Simulation summary

According to PBEsol, titanium incorporated on the lanthanum sublattice in trigonal AlLaO6W in P312, no. 149 (1 in 6) has a unit-cell edge length a of 5.078 Å, a c-axis length of 5.022 Å, an average distance from the dopant site to its 6 nearest neighbors of 2.202 Å and a relative change in mean atomic volume of -2.336 %. According to r²SCAN, lanthanum incorporated on the strontium sublattice in trigonal Pt2SiSr in P3_212, no. 153 (1 in 9) has a unit-cell edge length a of 6.167 Å, a c-axis length of 7.373 Å, an average distance from the dopant site to its 20 nearest neighbors of 3.519 Å and a relative change in mean atomic volume of -0.053 %. At the HSE06 level, monoclinic Al8As5PSb2 in Cm, no. 8 shows a unit-cell edge length a of 7.073 Å, a b-axis length of 4.083 Å and a c-axis length of 26.84 Å. At the r²SCAN level, rhombohedral AlGa3O8Zn2 in R-3m, no. 166 shows a unit-cell edge length a of 5.874 Å and a c-axis length of 14.26 Å. According to PBEsol, osmium incorporated on the ruthenium sublattice in tetragonal FeIr6Ru in P4/mmm, no. 123 (1 in 4) has a unit-cell edge length a of 3.793 Å, a c-axis length of 7.583 Å, an average distance from the dopant site to its 12 nearest neighbors of 2.685 Å and a relative change in mean atomic volume of 0.192 %. At the r²SCAN level, cadmium at a substitutional site in Cu (1 in 27) shows a unit-cell edge length a of 3.609 Å, an average distance from the dopant site to its 12 nearest neighbors of 2.606 Å and a relative change in mean atomic volume of 2.680 %. At the r²SCAN level, antimony incorporated on the silicon sublattice in high-pressure clinoenstatite (MgO3Si) (1 in 12) shows a unit-cell edge length a of 9.439 Å, a b-axis length of 8.851 Å, a c-axis length of 5.108 Å, an average distance from the dopant site to its 4 nearest neighbors of 1.975 Å and a relative change in mean atomic volume of 2.827 %. At the PBEsol level, hafnium incorporated on the erbium sublattice in cubic AuCu4Er in F-43m, no. 216 (1 in 4) shows a unit-cell edge length a of 6.966 Å, an average distance from the dopant site to its 16 nearest neighbors of 2.882 Å and a relative change in mean atomic volume of -1.566 %. At the r²SCAN level, tin incorporated on the antimony sublattice in orthorhombic Sb2Sr2Zn in Ibam, no. 72 (1 in 12) shows a unit-cell edge length a of 6.922 Å, a b-axis length of 13.63 Å, a c-axis length of 6.785 Å, an average distance from the dopant site to its 2 nearest neighbors of 2.699 Å and a relative change in mean atomic volume of 0.114 %. According to r²SCAN, indium incorporated on the zirconium sublattice in tetragonal SiZr2 in I4/mcm, no. 140 (1 in 16) has a unit-cell edge length a of 6.638 Å, a c-axis length of 5.290 Å, an average distance from the dopant site to its 15 nearest neighbors of 3.247 Å and a relative change in mean atomic volume of 0.134 %. According to PBEsol, orthorhombic MgO4Y2 in Imma, no. 74 has a unit-cell edge length a of 6.514 Å, a b-axis length of 6.642 Å and a c-axis length of 8.945 Å. At the PBEsol level, iridium incorporated on the iron sublattice (next to 8 Fe) in cubic Fe3Si in Fm-3m, no. 225 (1 in 24) shows a unit-cell edge length a of 5.553 Å, an average distance from the dopant site to its 8 nearest neighbors of 2.442 Å and a relative change in mean atomic volume of 1.357 %. At the r²SCAN level, monoclinic Al2As3Ga2Sb in Cm, no. 8 shows a unit-cell edge length a of 7.090 Å, a b-axis length of 4.094 Å and a c-axis length of 26.88 Å. At the r²SCAN level, Hg substituting for Al in Ta3AlC2 in P63/mmc (12.5% Hg) shows a unit-cell edge length a of 3.093 Å, a c-axis length of 19.28 Å, an average distance from the dopant site to its 12 nearest neighbors of 3.001 Å and a relative change in mean atomic volume of 0.764 %. At the r²SCAN level, silicon incorporated on the germanium sublattice (7-fold site) in rhombohedral Al6Ge4PtY2 in R-3m, no. 166 (1 in 16) shows a unit-cell edge length a of 4.176 Å, a c-axis length of 51.38 Å, an average distance from the dopant site to its 7 nearest neighbors of 2.737 Å and a relative change in mean atomic volume of -0.126 %. At the r²SCAN level, trigonal LaO6PbSb in P312, no. 149 shows a unit-cell edge length a of 5.470 Å and a c-axis length of 5.180 Å. According to r²SCAN, orthorhombic Ba2CuF6 in Cmce, no. 64 has a unit-cell edge length a of 15.79 Å, a b-axis length of 5.830 Å and a c-axis length of 5.925 Å. Experimentally, it has a = 15.792, b = 5.915, c = 5.814 Å (diffraction, on the paper's own axes). According to r²SCAN, cadmium incorporated on the bismuth sublattice (site 2 of 2) in orthorhombic Bi2O5Sr2 in Pnma, no. 62 (1 in 8) has a unit-cell edge length a of 14.39 Å, a b-axis length of 6.163 Å, a c-axis length of 7.644 Å, an average distance from the dopant site to its 3 nearest neighbors of 2.077 Å and a relative change in mean atomic volume of -0.676 %. At the HSE06 level, sulfur incorporated on the oxygen sublattice in ilmenite-type GeMgO3 in R-3, no. 148 (1 in 24) shows a unit-cell edge length a of 5.001 Å, a c-axis length of 13.97 Å, an average distance from the dopant site to its 4 nearest neighbors of 2.253 Å and a relative change in mean atomic volume of 3.918 %. At the r²SCAN level, tetragonal AlCuNi in I4mm, no. 107 shows a unit-cell edge length a of 2.901 Å, a c-axis length of 8.380 Å, a volumetric mass density of 7.029 g/cm3, a ⟨d_NN⟩ of 2.454 Å and a minimum distance between any two atoms of 2.432 Å. At the HSE06 level, Ge substituting for N (4-fold site) in LaTaN2O in P21/m (1 in 12) shows a unit-cell edge length a of 5.740 Å, a b-axis length of 3.924 Å, a c-axis length of 8.228 Å, an average distance from the impurity site to its closest neighbour of 2.548 Å and a relative change in mean atomic volume of -0.113 %. According to PBEsol, hydrogen incorporated on the oxygen sublattice in cubic CeO2 (1 in 32) has a unit-cell edge length a of 5.404 Å, an average distance from the dopant site to its 4 nearest neighbors of 2.419 Å and a relative change in mean atomic volume of 0.349 %. According to r²SCAN, tetragonal PScTi in P4/nmm, no. 129 has a unit-cell edge length a of 3.752 Å, a c-axis length of 7.080 Å, a volumetric mass density of 4.124 g/cm3, a ⟨d_NN⟩ of 2.656 Å and a minimum distance between any two atoms of 2.613 Å. At the PBEsol level, gallium incorporated on the cadmium sublattice in cubic CdCs2F6Ni in Fm-3m, no. 225 (1 in 4) (remark: not the ground state) shows a unit-cell edge length a of 8.575 Å, an average distance from the dopant site to its 6 nearest neighbors of 1.934 Å and a relative change in mean atomic volume of -0.459 %. According to HSE06+D3, trigonal CI2Y2 in P-3m1, no. 164 has a unit-cell edge length a of 3.840 Å, a c-axis length of 10.64 Å, a volumetric mass density of 5.422 g/cm3, a ⟨d_NN⟩ of 2.778 Å and a mean interlayer d-spacing of 10.64 Å. In the lab, it shows a = 3.922, c = 10.404 Å. According to r²SCAN, rhombohedral AlAs3Ga3Sb in R3m, no. 160 has a unit-cell edge length a of 4.097 Å and a c-axis length of 80.28 Å. According to r²SCAN, tetragonal BrCl5Cs2Ru in I4mm, no. 107 has a unit-cell edge length a of 7.362 Å and a c-axis length of 10.28 Å. At the r²SCAN level, orthorhombic CuMgSb in Cmc2_1, no. 36 shows a unit-cell edge length a of 4.338 Å, a b-axis length of 7.514 Å and a c-axis length of 7.182 Å. According to r²SCAN, tungsten incorporated on the cadmium sublattice in wurtzite CdSe in P6_3mc, no. 186 (1 in 18) has a unit-cell edge length a of 4.330 Å, a c-axis length of 7.080 Å, an average distance from the dopant site to its 4 nearest neighbors of 2.463 Å and a relative change in mean atomic volume of -0.452 %. At the r²SCAN level, FeCoNi2 in P-3m1 shows a unit-cell edge length a of 2.488 Å, a c-axis length of 8.127 Å, a volumetric mass density of 8.852 g/cm3, a ⟨d_NN⟩ of 2.477 Å and a minimum distance between any two atoms of 2.473 Å. According to r²SCAN, zinc incorporated on the aluminum sublattice in trigonal AlCrF6 in P-31c, no. 163 (1 in 6) has a unit-cell edge length a of 4.749 Å, a c-axis length of 8.768 Å, an average distance from the dopant site to its 6 nearest neighbors of 1.985 Å and a relative change in mean atomic volume of 1.461 %. According to r²SCAN, indium incorporated on the gold sublattice in orthorhombic AuRh2Y5 in Fmmm, no. 69 (1 in 4) has a unit-cell edge length a of 10.77 Å, a b-axis length of 10.77 Å, a c-axis length of 13.59 Å, an average distance from the dopant site to its 10 nearest neighbors of 3.293 Å and a relative change in mean atomic volume of 1.192 %.